First-principles data

Sn2Si2Ge in R3m, -0.8% uniaxial strain along [0001] by DFT-r2SCAN → a-axis lattice constant 4.209 angstrom, cell length c 51.17 angstrom, volumetric mass density 4.649 g/cm3, avg. NN distance rNN 2.500 angstrom, distance from germanium to the closest atom in its first coordination shell 2.382 angstrom, longest Ge bond length in the first coordination shell 2.603 angstrom
Cs2KCdF6 in C2/m by DFT (LDA) → computed energy band gap 0.00 eV
MgZn4S3Te2 in Imm2 by TASK → electron effective mass 0.24 mₑ
InAlCl6 in C2 by HSE06+BSE → binding energy of the first direct exciton 1.310 eV, first bright exciton energy EX 4.274 eV, n_BSE(589 nm) 1.943
AlTaO4 in C2/m, on the lattice of GaTaO4 by DFT-HSE06 → computed energy band gap 5.78 eV
NiAs-type BaO, -2% biaxial strain parallel to (10-10) by DFT-r2SCAN (remark: without LO-TO splitting) → ω_max(Γ) 445 cm⁻¹ [experiment: unstrained BaO (Fm-3m): highest zone-centre phonon 146 cm⁻¹ (infrared TO mode)]
Ag5BrI4 in I4/mmm, -2% biaxial strain parallel to (110) by DFT-r2SCAN → direction-averaged optical dielectric constant 6.277, mean long-wavelength refractive index 2.506
In4SSe3Te2 in R3m by r2SCAN+D3(BJ) → density of electronic states g(E) within roughly 0.2 eV on either side of the Fermi level 0.158 states/eV per atom